DFT results

- perovskite BiInO3 (Pna2_1, no. 33), under biaxial strain of +1% in the (010) plane: HSE a 5.995 Å, unit-cell parameter b 5.561 Å, cell parameter along the c axis 8.606 Å, volumetric mass density 8.606 g cm⁻³, mean nearest-neighbor separation 2.143 Å, shortest Bi nearest-neighbour distance 2.140 Å [experimental value: BiInO3 (Pna21): a = 5.955, b = 5.602, c = 8.386 Å (diffraction, on the paper's own axes)]
- K1 Nb1 O3 (R-3, no. 148): r²SCAN (remark: without LO-TO splitting) maximum zone-center phonon frequency (no LO-TO splitting) 787 cm^-1 [experimental value: K1 Nb1 O3 (orthorhombic perovskite, Amm2): highest zone-centre phonon = 600 cm⁻¹ (ceramic, 300 K, Raman)]
- Ga2 La3 (I4/mmm, no. 139), under biaxial strain of -1.5% in the (001) plane: GGA-PBEsol volume per atom 27 Å^3/atom
- Ga1 Ge1 La2 Si2 (P-6m2, no. 187): r²SCAN c-axis resistivity scaling figure of merit (ρ0λ) 18.92 10⁻¹⁶ Ω m²
- Al1 La2 O6 Y1 (R-3, no. 148): OFR2 ΔEf -3.5 eV/atom
- GeO2 (P1): HSE calculated bandgap 5.7 eV [experimental value: GeO2 (rutile, P42/mnm): band gap = 4.68 eV]
- Al3 Ru2 (I4/mmm, no. 139), under +2.25% shear between [100] and [001]: r2SCAN+rVV10 D(E) averaged from about 0.2 eV below to about 0.2 eV above EF 0.249 states/eV per atom
- Sn4C5 (I4/m): r²SCAN D(E) averaged from about 0.2 eV below to about 0.2 eV above EF 0.627 states/eV per atom
- Ga1 Lu3 N6 Y2 (P-6m2, no. 187): r²SCAN (remark: doubtful) me* 0.36 m₀
- As4 Cd1 Ga2 Sn1 (I-42m, no. 121): HSE calculated bandgap 0.5 eV
- Cs1 Er1 S2 (R-3m, no. 166), under biaxial strain of -2.4% in the (0001) plane: r²SCAN calculated bandgap 0.0 eV
- double perovskite NaLa2TaO6, under +1.5% shear between [010] and [100]: r²SCAN minimum optical phonon frequency ω_min at the Γ point (imaginary modes negative) 62.09 cm^-1
- As4 Be1 Ge1 Mn1 Si1 (I-4, no. 82): PBEsol+DMFT max. long-lived d moment (PM state) 4.179 Bohr magnetons, maximum equal-time d-shell moment 4.248 Bohr magnetons
- C1 Mo1 N1 Nb1 (R3m, no. 160): GGA-PBEsol minimum optical phonon frequency ω_min at the Γ point (imaginary modes negative) 161.6 cm^-1
- Al2 Ca1 O6 Sn1 (R3, no. 146): r²SCAN volumetric mass density 4.986 g cm⁻³, mean nearest-neighbor separation 1.932 Å, a 5.161 Å, cell parameter along the c axis 13.37 Å, average Al-site bond length (6 nearest neighbors) 1.936 Å
- Ag1 Ti1 Zr1 (P4/mmm, no. 123): optB86b-vdW ΔEf -0.1 eV/atom
- Al2 In1 N4 Sc1 (P-4m2, no. 115): PET-MAD-S 1.6 (machine-learned potential) stiffness matrix element C44 106.4 GPa, isotropic Poisson ratio (VRH) 0.297, longitudinal wave speed cL in a polycrystal 7.899 km s⁻¹, aggregate shear-wave velocity VS 4.241 km s⁻¹, Debye temperature from elastic constants 606.4 K
- As4 Ca3 P2 Sr3 (P-62m, no. 189): r²SCAN volumetric mass density 3.697 g cm⁻³, mean nearest-neighbor separation 2.739 Å, a 7.983 Å, cell parameter along the c axis 6.060 Å, mean bond length at the Ca site for 6-fold coordination 3.052 Å, mean bond length at the Sr site for 6-fold coordination 3.112 Å
- Cs2 Se4 Tl1 V1 (I-42m, no. 121): DD-r2SCANH calculated minimum direct band gap 3.075 eV
- Cd2STe (P3m1): PET-OMAD-S (machine-learned potential) minimum optical phonon frequency ω_min at the Γ point (imaginary modes negative) 27.52 cm^-1
- La2 Lu1 O6 Y1 (P2_1/c, no. 14): r²SCAN average Y-site bond length (6 nearest neighbors) 2.259 Å
- Al2 Au1 Nb1 (P4/mmm, no. 123), at the lattice parameters of NbRhAl2: GGA-PBEsol c-axis resistivity scaling figure of merit (ρ0λ) 15.09 10⁻¹⁶ Ω m²
- Al1 Cu1 Mg2 S4 (I-4, no. 82): r²SCAN minimum optical phonon frequency ω_min at the Γ point (imaginary modes negative) 94.93 cm^-1
- SrGeF6 (R-3m): HSE06+BSE lowest direct exciton binding energy 2.046 eV, energy of the lowest optically active exciton 7.118 eV, RI at 589 nm (incl. excitons) 1.534